DFT results

| Crystal | Space group | Case | Method | Remark | Result | expt. |
|---|---|---|---|---|---|---|
| PtPdV6Si4 | Pm | -2% uniaxial strain along [010] | r²SCAN | - | DOS near E_F (about ±0.4 eV) 0.688 states/eV per atom; strain energy per atom 2.172 meV/atom; uniaxial tensile stress (negative in compression) -2.172 GPa | - |
| CuFe₃PtNi | Pmm2 | under 2.5 GPa | GGA-PBEsol | - | cell length a 2.572 Å; lattice parameter b 3.625 Å; lattice constant c 7.583 Å; density 11.39 g/cm^3; avg. NN distance r_NN 2.451 Å; mean Cu-site bond distance (CN = 12) 2.543 Å | - |
| Au2ClF3 | C2 | C2 order with 38% unlike pairs | rVV10 | - | atomic volume 18.7 Å^3/atom | - |
| ordered Sn₀.₅Ge₀.₅S₀.₂₅Se₀.₇₅ | I4/mmm | - | MACE-MPA-0 (machine-learned potential) | - | formation energy -0.29 eV per atom | - |
| CdAl₄As₂P₂S | Pm | (001) biaxial strain, ε_∥ = +1.5%, ε_⊥ = 0 | HSE06 | - | calculated bandgap energy 2.22 eV | - |
| K2Li2SrP2 | R-3m | - | r²SCAN | - | cell length a 4.503 Å; lattice constant c 35.55 Å; density 1.929 g/cm^3; avg. NN distance r_NN 2.872 Å; shortest K–neighbor distance in the first coordination shell 3.246 Å; longest center-to-vertex distance in the K coordination polyhedron 3.260 Å | - |
| Co3Pt2PdNi2 | Pmmm | - | EAM (force field) | - | Voigt–Reuss–Hill shear modulus 58.01 GPa; VRH-averaged elastic modulus E 158.9 GPa; Poisson's ratio (Hill) 0.369; longitudinal wave velocity of the polycrystalline aggregate 4.579 km/s; transverse sound velocity v_t of the polycrystalline aggregate 2.085 km/s; Debye temperature from elastic constants 303.1 K | - |
| W₂Co₃PtNi₂ | Pmm2 | uniaxial [001] strain of -0.75% | r²SCAN | - | longest center-to-vertex distance in the Co coordination polyhedron 2.800 Å; avg. transverse strain ε_T 0.273 % | - |
| SrCuAs | P6₃/mmc | - | r2SCAN+rVV10 | doubtful: it includes the strain energy of another functional's geometry | formation energy -0.95 eV per atom | - |
| Ta₂CrPd₉ | P4/mmm | - | GGA-PBEsol | - | magnetic moment per atom 0.35 μ_B/atom | - |
| MnLi4Au | Cmmm | - | PBEsol+DMFT | not the ground state | largest screened d-shell local moment in the paramagnetic phase 3.640 μB; instantaneous d-shell moment (maximum over sites) 3.715 μB | - |
| NiPdZn₁₀ | Imm2 | uniaxial [010] strain of +0.75% | LDA | - | DOS near E_F (about ±0.4 eV) 0.282 states/eV per atom | - |
| MgSc₄InC₂ | P-6m2 | - | PET-OMat-S (machine-learned potential) | without LO-TO splitting | highest-frequency Γ mode without LO–TO splitting 481 cm^-1 | - |
| Mg2Y6N | Fm-3m | - | r²SCAN | - | cell length a 9.891 Å; density 4.091 g/cm^3; avg. NN distance r_NN 2.643 Å; shortest Y–neighbor distance in the first coordination shell 2.399 Å; longest center-to-vertex distance in the Y coordination polyhedron 2.399 Å | - |
| Mg₂SiO₄ | P-3m1 | -2.4% isotropic strain within the (0001) plane | MS2 | - | electron band mass 0.41 m_0 | - |
| YGaI2Cl2 | P-1 | -2% biaxial strain in the (001) plane | HSE06 | - | calculated bandgap energy 2.41 eV | - |
| YScAl₄N₆ | Pm | uniaxial [001] strain of +1.2% | GGA-PBEsol | - | electron band mass 0.33 m_0 | - |
| Xe | P6₃/mmc | - | r2SCAN+D3(BJ) | doubtful: two programs disagree under rVV10 | atomic volume 61.2 Å^3/atom | - |
| MnCo₂Al | Fm-3m | +1.6% isotropic strain within the (110) plane | GGA-PBEsol | doubtful | spin polarization around the Fermi energy 79.41 % | - |
| C₃₂H₃₀O₈S₂ | P-1 | under 0.5 GPa | rVV10 | - | lowest optical phonon frequency at Γ (imaginary shown as negative) 37.01 cm^-1 | - |
| Y3O4Br | P4/mmm | - | WC | - | calculated bandgap energy 1.70 eV | - |
| MgMoO4 | I41/a | - | HSE06 | - | calculated bandgap energy 3.87 eV | MgMoO4 (C2/m): optical gap = 4.97 eV (the energy at which the edge's Urbach tails converge, from 100 to 500 K, by optical absorption, on a single crystal) |
| AgAlPbSe₄ | I-4 | - | HSE06 | - | electron band mass 0.19 m_0 | - |
| Hg₂PbBi₅ | Cm | (010) biaxial strain, ε_∥ = +2.4%, ε_⊥ = 0 | GGA-PBEsol | - | avg. NN distance r_NN 3.144 Å; shortest Hg–neighbor distance in the first coordination shell 3.062 Å; longest center-to-vertex distance in the Hg coordination polyhedron 4.015 Å | - |
| ordered NiBr₀.₅Cl₁.₅ | P1 | P1 site ordering, fraction of unlike pairs = 36% | r2SCAN+rVV10 | - | configurational energy relative to the ordered P1 structure containing 50% unlike pairs -0.130 meV/atom | - |
| PtAuSb₂ | P-3m1 | - | r²SCAN | - | density 11.75 g/cm^3; avg. NN distance r_NN 2.775 Å; cell length a 4.305 Å; lattice constant c 5.598 Å; mean Sb-site bond distance (CN = 6) 2.857 Å | - |
| Ti2TaMoGe2 | Pmc21 | - | r²SCAN | - | DOS near E_F (about ±0.4 eV) 0.353 states/eV per atom | - |
| Al₄Co | Cmmm | - | LDA | - | DOS near E_F (about ±0.2 eV) 0.281 states/eV per atom | - |
| HgSnS | Cmcm | under 2 GPa | MS-B86bl | - | calculated bandgap energy 0.00 eV | - |
| Fe₅Ge | P-3m1 | FM spin arrangement | r²SCAN | - | DOS near E_F (about ±0.2 eV) 0.581 states/eV per atom; spin polarization around the Fermi energy -43.99 %; highest spin magnetic moment among all atomic sites 2.789 μB | - |
| PbGe2Cl6 | C2/m | -1% uniaxial strain along [100] | rev-vdW-DF2 | - | electron band mass 0.52 m_0 | - |
| Ag₅Au₂ | I4/mmm | - | r²SCAN | - | formation energy -0.02 eV per atom | - |